FePt2Ni (P4/mmm, #123), +1% biaxial strain in (001), no Poisson relaxation
functional: HSE03
net magnetization: 1.42 μ_B/atom

YGaOSe2 (P4/nmm, #129)
functional: DFT-LDA
hole effective mass m_h* harmonically averaged over directions: 0.412 m_e

Nb2AgC (P63/mmc)
functional: TPSS
atomic volume: 15.3 Å³ per atom

CaAgSeCl (R-3m)
functional: HSE06+D3
lowest zone-center optical phonon frequency (negative if imaginary): 46.30 1/cm

SnPb3Ge4Si4 (P1, #1)
functional: hybrid DFT (HSE06)
formation enthalpy: 0.21 eV per atom

BaBi2O4 (R-3m, #166)
functional: GW (G₀W₀@r²SCAN)
theoretical VBM–CBM gap: 3.41 eV

SnCSi6 (Pmm2, #25)
functional: GFN1-xTB (tight binding)
atomic volume: 19.5 Å³ per atom

Rb2Li2TeSe (Imma, #74), uniaxial ε_[001] = +2%, ε_⊥ = 0
functional: DFT (PBEsol)
lowest zone-center optical phonon frequency (negative if imaginary): 54.74 1/cm
relative permittivity ε_r (electronic contribution, averaged over directions): 4.392
n_avg (long-wavelength limit, mean over directions): 2.096

hafnon (hafnium silicate), -1% strain applied along the [110] axis
functional: HSE06+BSE
exciton binding energy (lowest direct state): 1.001 eV
first bright exciton energy E_X: 6.630 eV
index of refraction n at a wavelength of 589 nm accounting for electron-hole attraction: 2.013

SrAgI6 (P-1, #2)
functional: PET-OMAD-S (machine-learned potential)
Hill-averaged shear modulus G_H: 4.15 GPa
E_VRH: 10.83 GPa
highest Gamma-point phonon wavenumber of the calculated cell: 158.0 1/cm
isotropic Poisson ratio (VRH): 0.304
longitudinal wave speed c_L in a polycrystal: 1.760 km/s
polycrystalline shear wave velocity: 0.934 km/s

Ni2GeS4 (I-42m, #121)
functional: DFT (r2SCAN)
remark: doubtful: a missing or small moment may come from starting with too little spin, or none
N(E) within ~0.2 eV of E_F: 0.791 states/eV per atom

ordered Mg0.5Zn0.5O (P4/mmm, #123)
functional: DFT-LDA
theoretical smallest direct gap: 3.231 eV
measured: Mg0.5Zn0.5O (alloy, P63mc): band gap = 4.5 eV (film)